Benchmark for Y2SiO4(CO3) (P-1)

Volume
- measured: 11.40 Å³/atom (diffraction)
- measured: 11.28 Å³/atom (diffraction)
- calculated, r2SCAN: 11.42 Å³/atom

Density
- measured: 4.47 g/cm³ (iimoriite-(Y), measured specific gravity, natural mineral)
- calculated, r2SCAN: 4.36 g/cm³